First-principles data

powellite (CaMoO4) / DFT-HSE06 / calculated bandgap energy: 4.86 eV [experiment: band gap = 4.5 eV (tetragonal scheelite, single crystal, optical absorption)]